Calculated properties

trigonal Ga2AlSbAs2 in #156
functional: vdW-DF-C09
remark: without LO-TO splitting
top zone-centre optical mode: 364 cm-1

hexagonal GeSb4Te7 in P-3m1, +2.4% biaxial strain in the (0001) plane, other dimensions held
functional: rVV10
remark: without LO-TO splitting
top zone-centre optical mode: 150 cm-1

hexagonal ZrSiC2 in #186
functional: MACE-MPA-0 (machine-learned potential)
remark: without LO-TO splitting
top zone-centre optical mode: 648 cm-1

trigonal Te in P3221, -0.75% biaxial strain in the (0001) plane
functional: PBE+D3(BJ)
remark: without LO-TO splitting
top zone-centre optical mode: 126 cm-1
measured: unstrained Te (P3121): highest zone-centre phonon 141.2 cm⁻¹ (powder, Raman)

2H-silicon carbide in #186
functional: MACE-MPA-0 (machine-learned potential)
remark: without LO-TO splitting
top zone-centre optical mode: 835 cm-1
measured: SiC (3C (zinc blende), F-43m): highest zone-centre phonon 797.5 cm⁻¹ (292 K, FTIR reflectance)

LiCdBi in F-43m
functional: DFT (PBEsol)
remark: without LO-TO splitting
top zone-centre optical mode: 223 cm-1

1T-hafnium diselenide, +1.6% uniaxial strain along [11-20], other dimensions held
functional: PET-MAD-S 1.6+D3(BJ) (machine-learned potential)
remark: without LO-TO splitting
top zone-centre optical mode: 226 cm-1

trigonal GaAlP2 in #156, at 1.5 GPa
functional: SevenNet-l3i5+D3(BJ) (machine-learned potential)
remark: without LO-TO splitting
top zone-centre optical mode: 430 cm-1

Al2NP in R3m, -1% biaxial strain in the (0001) plane
functional: PET-OMat-S+D3(BJ) (machine-learned potential)
remark: without LO-TO splitting
top zone-centre optical mode: 656 cm-1

rhombohedral InGaS2 in #160, on the lattice of InGaSe2
functional: PBE+D3(BJ)
remark: without LO-TO splitting
top zone-centre optical mode: 295 cm-1

hexagonal lead manganite in #194
functional: PET-OMat-S (machine-learned potential)
remark: without LO-TO splitting
top zone-centre optical mode: 647 cm-1

rhombohedral Cd2SeTe in #160, +2% biaxial strain in the (0001) plane, other dimensions held
functional: PBE+D3(BJ)
remark: without LO-TO splitting
top zone-centre optical mode: 168 cm-1

ε-InSe in P-6m2, +1% biaxial strain in the (0001) plane
functional: PBE+D3(BJ)
remark: without LO-TO splitting
top zone-centre optical mode: 221 cm-1
measured: unstrained InSe (P-6m2): highest zone-centre phonon 226 cm⁻¹ (Raman scattering)

CsCl-type potassium iodide
functional: DFT (PBEsol)
remark: without LO-TO splitting
top zone-centre optical mode: 75 cm-1
measured: KI (Fm-3m): highest zone-centre phonon 101 cm⁻¹ (film, far-infrared transmission)

monoclinic Hg4SSe2Te in #8
functional: Stillinger-Weber (force field)
remark: without LO-TO splitting
top zone-centre optical mode: 332 cm-1

rhombohedral AlBNAs in #160, on the lattice of AlBNP
functional: PBE+D3(BJ)
remark: without LO-TO splitting
top zone-centre optical mode: 926 cm-1

orthorhombic Ag3Sn4 in #38
functional: PET-MAD-S 1.6 (machine-learned potential)
remark: without LO-TO splitting
top zone-centre optical mode: 156 cm-1

tetragonal SrCeNiO4 in #107
functional: SevenNet-l3i5 (machine-learned potential)
remark: without LO-TO splitting
top zone-centre optical mode: 634 cm-1

trigonal Ga2AsSb in #156
functional: DFT (PBEsol)
remark: without LO-TO splitting
top zone-centre optical mode: 250 cm-1

monoclinic hafnium titanate in #11
functional: DFT (PBEsol)
remark: without LO-TO splitting
top zone-centre optical mode: 982 cm-1

orthorhombic potassium nitrite in #44
functional: DFT (r2SCAN)
remark: without LO-TO splitting
top zone-centre optical mode: 1358 cm-1

cubic PbTi2SnO6 in #225
functional: MACE-MPA-0 (machine-learned potential)
remark: without LO-TO splitting
top zone-centre optical mode: 770 cm-1

PdAs2 in Pa-3
functional: DFT (r2SCAN)
remark: without LO-TO splitting
top zone-centre optical mode: 266 cm-1

tetragonal GaAlN2 in #123
functional: DFT (PBEsol)
remark: without LO-TO splitting
top zone-centre optical mode: 642 cm-1

rutile germanium dioxide, +0.8% biaxial strain in the (001) plane
functional: DFT (r2SCAN)
remark: without LO-TO splitting
top zone-centre optical mode: 840 cm-1
measured: unstrained GeO2 (rutile-type, P42/mnm): highest zone-centre phonon 873 cm⁻¹ (300 K, micro-Raman spectroscopy)

tetragonal CoPd3AgCd3 in #99
functional: PET-OMat-S (machine-learned potential)
remark: without LO-TO splitting
top zone-centre optical mode: 181 cm-1

antimony telluride, nanosheet, -2% biaxial strain in its plane
functional: DFT (r2SCAN)
remark: without LO-TO splitting
top zone-centre optical mode: 183 cm-1

hexagonal Al4B4N4As3P in #187, +1.5% biaxial strain in the (0001) plane
functional: r²SCAN+D3(BJ)-ATM
remark: without LO-TO splitting
top zone-centre optical mode: 964 cm-1

ZrSiO4 in Cmmm
functional: DFT (PBE)
remark: without LO-TO splitting
top zone-centre optical mode: 813 cm-1
measured: ZrSiO4 (zircon, tetragonal, I41/amd): highest zone-centre phonon 1008 cm⁻¹ (Raman spectroscopy)

ilmenite-type zinc metastannate, +1% biaxial strain in the (0001) plane
functional: rigid-ion Morse (force field)
remark: without LO-TO splitting
top zone-centre optical mode: 745 cm-1

O1-NiO2 in P-3m1, +1.5% biaxial strain in the (0001) plane, other dimensions held
functional: r²SCAN+rVV10
remark: without LO-TO splitting
top zone-centre optical mode: 665 cm-1

KGeI3 in Pm-3m
functional: PET-OMat-S (machine-learned potential)
remark: without LO-TO splitting
top zone-centre optical mode: 62 cm-1